| Formula | Symmetry | Method | Bulk modulus [GPa] | experiment |
|---|---|---|---|---|
| BiGaO3 | Imma | SevenNet-l3i5 (machine-learned potential) | 149 | - |
| tungsten carbide (WC) | Fm-3m | r2SCAN+SOC | 382 | WC (P-6m2): bulk modulus = 384 GPa (multi-anvil XRD equation of state) |
| Cd4Hg2S5Te | P3m1 | PBE | 48 | - |
| InBPSb | R3m | PET-OMat-S (machine-learned potential) | 68 | - |
| CdZnO2 | P3m1 | PBE | 111 | - |
| GaTaC2 | P63mc | SevenNet-l3i5 (machine-learned potential) | 244 | - |
| HfZrTi2N4 | Cmmm | PET-OMAD-S (machine-learned potential) | 265 | - |
| In2Al4AsPSb4 | P3m1 | PBE | 49 | - |
| CsBa2AsBr2 | P-6m2 | PBEsol | 23 | - |
| GeSn5N8 | Pm | SevenNet-0 (machine-learned potential) | 101 | - |
| K3RbF4 | Cmmm | PBE | 28 | - |
| β-cobalt | - | PBEsol | 242 | bulk modulus = 182 GPa (300 K) |
| CaRuO2S | P4/mmm | MACE-MPA-0 (machine-learned potential) | 83 | - |
| gray arsenic | - | PBE | 38 | bulk modulus = 41.2 GPa (single crystal, single-crystal X-ray diffraction in helium at room temperature) |
| Mg3SeTe2 | I-4m2 | PBEsol | 40 | - |
| PtPdGe2 | Pmc21 | SevenNet-l3i5 (machine-learned potential) | 121 | - |
| La2AsO2 | I4/mmm | SevenNet-l3i5 (machine-learned potential) | 54 | - |
| Nb7Mo | Pm-3 | PET-MAD-S 1.6 (machine-learned potential) | 138 | - |
| BaInO2I | Cmcm | PBEsol | 34 | - |
| RuAsP | Pmn21 | PBEsol | 187 | - |
| CaF2-type cobalt disilicide | - | PET-OMat-S (machine-learned potential) | 178 | CoSi2 (Fm-3m): bulk modulus = 158 GPa (298 K, 660 Å film on Si(100), from fitted C11 and C12, Brillouin scattering) |
| cubic lead titanate | - | TPSS | 189 | PbTiO3 (tetragonal perovskite, P4mm): bulk modulus = 85.7 GPa (X-ray diffraction) |
| In4PAs2Sb | I-42m | PET-OMAD-S (machine-learned potential) | 54 | - |
| CdHgZnSe3 | Imm2 | SevenNet-l3i5 (machine-learned potential) | 47 | - |